Computed values

crystal, space group, theory, result, expt.
spinel zinc gallate, -, Boltzmann equation in r2SCAN, "share of the lattice thermal conductivity that is tunnelling between modes at 300 K by the Boltzmann equation in r2SCAN 3.30 %; ratio of the best direction's lattice thermal conductivity to the worst's at 300 K by the Boltzmann equation in r2SCAN 1.00; lattice thermal conductivity in r2SCAN at 300 K in the worst direction 23.7 W/(m K); mean width of the phonons, as a share of their frequency, at 300 K by the Boltzmann equation in r2SCAN 1.54 %; mean lattice thermal conductivity at 300 K by the Boltzmann equation in r2SCAN 23.68 W/(m K)", "thermal conductivity = 22.1 W/(m K) (single crystal, 295 K, laser flash diffusivity)"
SrGaGeH, P3m1, Boltzmann equation in r2SCAN+rVV10, "share of the lattice thermal conductivity that is tunnelling between modes at 300 K by the Boltzmann equation in r2SCAN 0.71 %; ratio of the best direction's lattice thermal conductivity to the worst's at 300 K by the Boltzmann equation in r2SCAN 1.62; lattice thermal conductivity in its worst direction at 300 K by the Boltzmann equation in r2SCAN 6.67 W/(m K); mean width of the phonons, as a share of their frequency, at 300 K by the Boltzmann equation in r2SCAN 0.84 %; mean lattice thermal conductivity at 300 K by the Boltzmann equation in r2SCAN 9.43 W/(m K); mean lattice thermal conductivity in r2SCAN with dispersion forces at 300 K in grains of 20 nm 3.96 W/(m K)", -
BeGeSbP, Cc, Boltzmann equation in r2SCAN, "share of the lattice thermal conductivity that is tunnelling between modes at 300 K by the Boltzmann equation in r2SCAN 0.00 %; ratio of the lattice thermal conductivity in r2SCAN at 300 K in the best direction to that in the worst 1.11; lattice thermal conductivity in r2SCAN at 300 K in the worst direction 30.44 W/(m K); mean width of the phonons, as a share of their frequency, in r2SCAN at 300 K 0.4 %; mean lattice thermal conductivity at 300 K by the Boltzmann equation in r2SCAN 31.69 W/(m K)", -
Ba5Ga6O14, Cmc21, Boltzmann equation in r2SCAN, "share of the lattice thermal conductivity that is tunnelling between modes at 300 K by the Boltzmann equation in r2SCAN 23.04 %; mean width of the phonons, as a share of their frequency, at 300 K by the Boltzmann equation in r2SCAN 2.53 %", -
Au4GeO4, P42/n, Boltzmann equation in r2SCAN, "share of the lattice thermal conductivity that is tunnelling between modes at 300 K by the Boltzmann equation in r2SCAN 5.98 %; ratio of the best direction's lattice thermal conductivity to the worst's at 300 K by the Boltzmann equation in r2SCAN 1.36; lattice thermal conductivity in its worst direction at 300 K by the Boltzmann equation in r2SCAN 1.81 W/(m K); mean width of the phonons, as a share of their frequency, at 300 K by the Boltzmann equation in r2SCAN 1.51 %; mean lattice thermal conductivity at 300 K by the Boltzmann equation in r2SCAN 2.25 W/(m K)", -
Sm3(BO3)S3, P-1, Boltzmann equation in r2SCAN, "share of the lattice thermal conductivity that is tunnelling between modes at 300 K by the Boltzmann equation in r2SCAN 8.14 %; ratio of the best direction's lattice thermal conductivity to the worst's at 300 K by the Boltzmann equation in r2SCAN 1.42; lattice thermal conductivity in its worst direction at 300 K by the Boltzmann equation in r2SCAN 2.65 W/(m K); mean width of the phonons, as a share of their frequency, at 300 K by the Boltzmann equation in r2SCAN 2.15 %; mean lattice thermal conductivity in r2SCAN at 300 K 3.21 W/(m K)", -
Sr3Si2As4, C2/c, Boltzmann equation in r2SCAN, "share of the lattice thermal conductivity that is tunnelling between modes at 300 K by the Boltzmann equation in r2SCAN 6.40 %; ratio of the best direction's lattice thermal conductivity to the worst's at 300 K by the Boltzmann equation in r2SCAN 1.44; lattice thermal conductivity in its worst direction at 300 K by the Boltzmann equation in r2SCAN 2.66 W/(m K); mean width of the phonons, as a share of their frequency, at 300 K by the Boltzmann equation in r2SCAN 1.04 %; mean lattice thermal conductivity in r2SCAN at 300 K 3.2 W/(m K)", -
copper indium telluride CuIn5Te8, C2, Boltzmann equation in r2SCAN+rVV10, "share of the lattice thermal conductivity that is tunnelling between modes at 300 K by the Boltzmann equation in r2SCAN 2.49 %; ratio of the lattice thermal conductivity in r2SCAN with dispersion forces at 300 K in the best direction to that in the worst 1.04; lattice thermal conductivity in r2SCAN with dispersion forces at 300 K in the worst direction 2.76 W/(m K); mean width of the phonons, as a share of their frequency, in r2SCAN with dispersion forces at 300 K 1.4 %; mean lattice thermal conductivity at 300 K by the Boltzmann equation in r2SCAN 2.82 W/(m K)", -